At the PET-OMAD-S (machine-learned potential) level, Mo2 Re2 Ta1 Ti1 (No. 44) (5 GPa) shows a cell volume per atom of 16 Å3/atom. According to LDA, Rh4 Sc1 Zn1 Zr2 (No. 166) has a computed band gap of 0.0 eV. At the r2SCAN level, Al1 Co1 Pt4 Ru2 (No. 123) (remark: not the ground state) shows a net spin moment of 0.5 μB/atom. According to HSE06, B1 Ga1 P2 (No. 156) ((11-20) biaxial strain, ε = -0.8%) has a computed minimum direct energy gap of 1.215 eV. According to HSE06+D3(BJ), Hf3 S2 Se10 Ti3 (No. 8) (in the Hf<sub>3</sub>Zr<sub>3</sub>S<sub>2</sub>Se<sub>10</sub> lattice) has a computed band gap of 0.9 eV. At the HSE06+D3(BJ) level, ordered GaTe<sub>0.5</sub>Se<sub>0.5</sub> (No. 164) shows a computed band gap of 1.3 eV. As measured, GaTe0.5Se0.5 (alloy, monoclinic, C2/m) has a band gap of 1.8 eV (nanostructure, photoluminescence). According to r2SCAN, plumbous oxide (No. 225) (in the BaO lattice) has a shear modulus (VRH average) of 22.13 GPa, a VRH Young's modulus of 55.74 GPa, a C<sub>11</sub> of 53.00 GPa, a C<sub>12</sub> of 31.47 GPa and a C<sub>44</sub> of 35.70 GPa. According to PBEsol, VRuPdSi3 (Pmm2) has a cell volume per atom of 15 Å3/atom. According to LDA, Al3 Ni1 Ru2 (No. 123) has a cell volume per atom of 12 Å3/atom. At the PBEsol level, Zn2CdMg4STe6 (Cm) shows an E<sub>form</sub> of -0.7 eV/atom. According to HSE06, Ti1 V2 W1 (No. 71) has an electronic density of states near the Fermi level (within about 0.2 eV) of 0.958 states/eV per atom and an average Fermi velocity of 3.957 10⁵ m/s. According to r2SCAN, L12 FePd<sub>3</sub> ((001)-layered antiferromagnetic order) has an electronic density of states near the Fermi level (within about 0.4 eV) of 0.869 states/eV per atom, a maximum site-projected spin moment of 3.563 μ_B and an energy relative to the ferromagnetically initialized state of 84.32 meV per Fe atom. In the lab, FePd3 (AuCu3 type, Pm-3m) shows an ordered moment of 2.73 μB (for Fe, literature value, atomic order possibly incomplete). At the MACE-MPA-0 (machine-learned potential) level, Fe3 Zn1 (No. 71) (remark: without LO-TO splitting) shows an ω<sub>max</sub>(Γ) of 256 cm-1. At the r2SCAN level, Cu4 S4 Zr1 (No. 121) shows a median photon energy hν for optical transitions of 4.195 eV. According to HSE06, In2ZrBr2I4 (C2/m) has a computed band gap of 2.4 eV. According to HSE06, Ag1 Al6 Co5 (No. 65) (remark: doubtful) has an E<sub>form</sub> of -0.4 eV/atom. According to PBEsol, MnFeNi6 (P4/mmm) (+1.2% shear strain between [110] and [001]) has an electronic density of states near the Fermi level (within about 0.4 eV) of 0.926 states/eV per atom, a spin polarization near the Fermi level of -16.15 %, a maximum site-projected spin moment of 3.182 μ_B, an elastic strain energy of 0.731 meV atom⁻¹ and a shear component of the stress tensor of 1.806 GPa. At the rSCAN level, Ga1 Mn1 Pd2 (No. 225) shows a net spin moment of 1.1 μB/atom. At the r2SCAN level, Pd2B (Pnnm) (at 4 GPa) shows a lattice constant a of 4.682 Å, a lattice parameter b of 5.113 Å, a length of lattice vector c of 3.127 Å, a calculated density of 9.923 g/cm^3 and a mean nearest-neighbor separation of 2.102 Å. Experimentally, Pd2B (Pnnm) has a = 4.692, b = 5.127, c = 3.11 Å (diffraction, on the paper's own axes). Experimentally, Pd2B (anti-CaCl2 type, Pnnm) at ambient pressure has a density of 9.93 g/cm³ (calculated from lattice constants, X-ray). At the r2SCAN level, Bi2 Ge2 Se7 (No. 12) shows an E<sub>form</sub> of -0.1 eV/atom. According to GFN1-xTB (tight binding), anatase (titanium(IV) oxide) (shear strain of +0.75% between the [001] and [110] directions) (remark: doubtful) has a CBM effective mass of 1.05 m0. In experiments on unstrained TiO2 (anatase, I41/amd), the electron mass is 1 m_e (approximate). According to r2SCAN, Cu2 Ni5 V1 (No. 139) ((001) biaxial strain, ε = +2.4%) has an ε<sub>zz</sub> (z normal to the (001) plane) of -3.342 %. At the B3LYP level, CH6F6N3As (R-3m) shows a computed band gap of 5.3 eV. According to PBEsol, Cu1 Ga2 Ni1 Pt4 (No. 123) has a minimum optical phonon frequency ω<sub>min</sub> at the Γ point (imaginary modes negative) of -46.19 cm-1. According to HISS, In2 Mg1 N4 Zr1 (No. 25) has a computed band gap of 1.8 eV. At the SevenNet-l3i5 (machine-learned potential) level, CaPbCu4O6 (P21/m) shows an E<sub>form</sub> of -1.0 eV/atom. At the r2SCAN level, Ag1 Ba1 Se3 Y1 (No. 63) ((001) biaxial strain, ε = +2%) shows a longest center-to-vertex distance in the Ag coordination polyhedron of 2.670 Å and an ε<sub>zz</sub> (z normal to the (001) plane) of -1.099 %. At the PBEsol level, Cd2 Mg1 Te6 Zn3 (No. 8) ((010) biaxial strain, ε = -2.25%) shows a cell volume per atom of 30 Å3/atom. At the r2SCAN level, CrRh3 (Pm-3m) (+3.6% uniaxial strain along [111]) shows an electronic density of states near the Fermi level (within about 0.2 eV) of 1.037 states/eV per atom, an average Fermi velocity of 4.821 10⁵ m/s, a spin polarization near the Fermi level of 24.16 %, a maximum site-projected spin moment of 2.988 μ_B, an elastic strain energy of 21.51 meV atom⁻¹ and a σ<sub>uniaxial</sub> (tensile > 0) of 13.66 GPa. According to HSE06, IrCoRhAl4 (Amm2) (-1% biaxial strain in the (001) plane) has a cell volume per atom of 14 Å3/atom. According to PBEsol, TaWHf2C4 (C2/m) has a Debye temperature from elastic wave velocities of 574.7 K. At the TM level, stibnite diantimony trisulfide (No. 62) (shear strain of +2.25% between the [001] and [010] directions) shows a harmonic mean of the directional hole effective masses of 0.802 m0.